Computed values

* BGa3Nb2Zr3 [P6_3/mcm]: DFT-r2SCAN calculated band gap 0.0 eV
* IrOs2Re2 [Cmcm]: DFT-r2SCAN volume 14 Å³ per atom
* Br4KLu [P2/c]: DFT-r2SCAN formation energy -2.0 eV per atom
* +0.38%-strained Si with Al concentration 3×10¹³ cm⁻³: VASP (PBEsol) (remark: the next with an even envelope) splitting to the next level 25.6 meV
* Ge4O14Pb3SiZn [P3]: DFT-r2SCAN volume 13 Å³ per atom
* IrNbPt [Imm2]: DFT-r2SCAN volume 16 Å³ per atom
* potassium hexabromoplatinate (K2PtBr6) [P4/mnc]: r2SCAN+rVV10 formation energy -1.1 eV per atom [expt.: K2PtBr6 (Fm-3m): formation enthalpy = -1021.3 kJ/mol, or -1.1761 eV/atom (298 K)]
* Al2O3: the α-Al2O3(0001) surface with 1 Cl, 1 F and 2 H added, and 1 O removed, structure a8e102: DFT-r2SCAN energy from the start -1.47 eV
* CsIr [Cmcm]: DFT-PBE net magnetic moment 0.0 μB per atom
* cubic perovskite cesium calcium chloride: a hybrid's calculation of manganese's light (HSE06 ΔSCF on r2SCAN+U's structure, scaled to measurement) energy of Mn²⁺'s emission 2.25 eV
* Bi2CuKS4 [P2/m]: DFT-r2SCAN density 5.39 g/cm³, energy above competing phases 25 meV/atom, cohesive energy 3.26 eV/atom
* Ba2GaIr [Pmmn]: DFT-r2SCAN formation energy -0.4 eV per atom
* Cl2Hg3Te2 [I2_13]: DFT-r2SCAN net magnetic moment 0.0 μB per atom
* SnS co-doped with 10^18.52 cm⁻³ Na and 10^18.4 cm⁻³ Pb and grown at 300 °C with an anion share of 1: HSE (33% exact exchange) defect energies in mass action (remark: an upper limit) log10 of the compensating charge per cm³ 12
* Ac3Sr [Pm-3m], (111) facet: DFT-PBE surface energy 0.6 J/m²
* ZnTe with 40% CdTe, doped with 10^17.25 cm⁻³ Li, grown at 620 °C with anion share 1: our DFT code (r2SCAN) (remark: in holes, at the solubility limit) log10 of the doping limit per cm³ 20.09
* TlPb2F7 [C2/m]: r2SCAN+rVV10 density 8.03 g/cm³, energy above competing phases 23 meV/atom, cohesive energy 3.83 eV/atom
* layer of TiN (thickness 2 nm) with Sc and C atoms along the Σ = 5 (210) CSL boundaries: VASP (PBEsol), unrelaxed log10 of the lifetime in hours 0.070, solution energy of copper 0.446 eV, migration barrier of copper 1.03 eV, boundary energy 2.38 J/m²
* Al3GaAsSb3 region 1.5 µm thick with a doping level of 1 × 10¹⁵ cm⁻³: DFT-PBEsol energy above the binaries 33.8 meV per atom
* hBN:C,O,Be [C_B at (0,0), (1,0), (1,1) + C_N at (0,-1), (0,0), (1,1) + O_N at (2,1) + Be_B at (1,-1), strain ε = (+1%, 0%)]: ΔSCF with r2SCAN (spin-purified singlet) zero-phonon line 2.260 eV
* Hf2Ni [I4/mcm]: r2SCAN+rVV10 net magnetic moment 0.0 μB per atom
* BeIr2 [I4/mmm]: DFT-PBE formation energy -0.3 eV per atom
* I6K3Lu [C2]: r2SCAN+rVV10 volume 46 Å³ per atom
* Cu3Se2TaTe2 [Cmm2], (010) facet: DD-RSH-CAM, with the vacuum from r2SCAN+rVV10 ionisation energy by DD-RSH-CAM 5.00 eV, electron affinity by DD-RSH-CAM 2.94 eV